DFT results

At the r²SCAN level, Au3BiO6 (Cmmm) shows an atomic volume of 13.9 Å³ per atom.

At the HSE level, HfZrB4 (P6/mmm) (-2% biaxial strain in the (10-10) plane) shows an atomic volume of 9.7 Å³ per atom.

At the HSE level, GaAlSb2 (#25) shows an atomic volume of 29.2 Å³ per atom.

According to GFN1-xTB (tight binding), 4H-GeC (P63mc) has an atomic volume of 12.4 Å³ per atom.

According to GGA-PBEsol, Pd2Zn3 (#164) has an atomic volume of 15.6 Å³ per atom.

At the vdW-DF2 level, NiMoF6 (#148) shows an atomic volume of 13.3 Å³ per atom.

According to r²SCAN+rVV10, Sn8TeO7 (#8) has an atomic volume of 22.5 Å³ per atom.

According to BEEF-vdW, L11 PtCo (#166) has an atomic volume of 13.8 Å³ per atom. Experimentally, PtCo (P4/mmm) has a volume of 13.34 Å³/atom (diffraction).

According to r²SCAN+D3(BJ), LuSe5 (#63) has an atomic volume of 26.7 Å³ per atom.

At the GGA-PBEsol level, InGaZnO4 (R3m) (+3% biaxial strain in the (11-20) plane) shows an atomic volume of 12.1 Å³ per atom.

According to GGA-PBEsol, Ti8Ir3Cu5 (P4mm) has an atomic volume of 14.2 Å³ per atom.

According to HSE, FeGaAl (I4mm) has an atomic volume of 12.5 Å³ per atom.